Task: estimate the DFT-HSE06 result for ZrVSe₂Te₂ (No. 10) (on the lattice of ZrHfSe2Te2).
Answer: magnetization M 0.24 Bohr magnetons per atom

Task: estimate the PBEsol+U result for GdCoSi₃ (No. 42).
Answer: magnetization M 1.40 Bohr magnetons per atom

Q: What does WC give for Fe2CuAl3 (P4/mmm) (-1.5% uniaxial strain along [110])?
A: The magnetization M is 0.05 Bohr magnetons per atom.

Task: estimate the DFT-r2SCAN result for Fe₂NiGa (No. 216) (on the lattice of Fe2NiSi).
Answer: magnetization M 1.29 Bohr magnetons per atom
As measured, unstrained Fe2NiGa (inverse Heusler, Hg2CuTi type, F-43m) has a saturation moment per atom of 1.222 μB (SQUID magnetometry).

Q: What does DFT-HSE06 give for hexagonal MnCoGe (P63/mmc) (+0.8% biaxial strain in the (10-10) plane)?
A: The magnetization M is 1.60 Bohr magnetons per atom.
As measured, unstrained MnCoGe (Ni2In type, P63/mmc) has a saturation moment per atom of 0.92 μB.

Task: estimate the DFT-PBEsol result for NaMoCl6 (R-3) (+3% uniaxial strain along [0001]).
Answer: magnetization M 0.12 Bohr magnetons per atom

Task: estimate the DFT-PBEsol result for monoclinic wolframite-type CuWO4 (P2/c) (remark: not the ground state).
Answer: magnetization M 0.17 Bohr magnetons per atom

Q: What does HISS give for Au₇Co (No. 225) (remark: not the ground state)?
A: The magnetization M is 0.25 Bohr magnetons per atom.

Q: What does DFT-r2SCAN give for TiCu₇ (No. 225)?
A: The magnetization M is 0.12 Bohr magnetons per atom.

Q: What does PBEsol+SOC give for Mn5Si (Cmmm)?
A: The magnetization M is 0.52 Bohr magnetons per atom.

Task: estimate the rVV10 result for TiRe3S6Te2 (P3m1).
Answer: magnetization M 0.01 Bohr magnetons per atom

Task: estimate the AM05 result for ScTiAg₄ (No. 123).
Answer: magnetization M 0.07 Bohr magnetons per atom

Q: What does MS-PBEl give for VFeF₆ (No. 148) (+1% biaxial strain in the (0001) plane)?
A: The magnetization M is 0.38 Bohr magnetons per atom.

Task: estimate the DFT-PBEsol result for V₆AlGe (No. 200) (remark: doubtful).
Answer: magnetization M 0.06 Bohr magnetons per atom

Q: What does DFT-r2SCAN give for SrGdO₄ (No. 8) (on the lattice of SrLaO4) (remark: doubtful: the cells may be in different spin or electronic states, so their differences needn't come from the stated change)?
A: The magnetization M is 1.00 Bohr magnetons per atom.

Q: What does rMS-RPBEl give for Sr2MnO3 (Immm)?
A: The magnetization M is 0.56 Bohr magnetons per atom.

Q: What does DFT (LDA) give for TiAs (P-6m2) (-2% biaxial strain in the (0001) plane)?
A: The magnetization M is 0.28 Bohr magnetons per atom.

Task: estimate the r²SCAN+rVV10 result for ScRhNi2 (P4/mmm).
Answer: magnetization M 0.28 Bohr magnetons per atom

Q: What does DFT-PBEsol give for TaIrCoAl (No. 160) (-3% biaxial strain in the (110) plane, other dimensions held)?
A: The magnetization M is 0.00 Bohr magnetons per atom.

Task: estimate the DFT-HSE06 result for Mo₂Co₃Pt (No. 187).
Answer: magnetization M 1.06 Bohr magnetons per atom

Q: What does r²SCAN+rVV10 give for BaNiCu (P-6m2) (on the lattice of BaNiZn)?
A: The magnetization M is 0.00 Bohr magnetons per atom.

Q: What does DFT-PBEsol give for D03 Fe₃Ga (at 6 GPa)?
A: The magnetization M is 1.46 Bohr magnetons per atom.

Q: What does vdW-DF-C09 give for Co₉Ni₂Ir (No. 189)?
A: The magnetization M is 1.36 Bohr magnetons per atom.

Q: What does PBEsol+SOC give for LiFeSn₂O₆ (No. 146) (remark: not the ground state)?
A: The magnetization M is 0.50 Bohr magnetons per atom.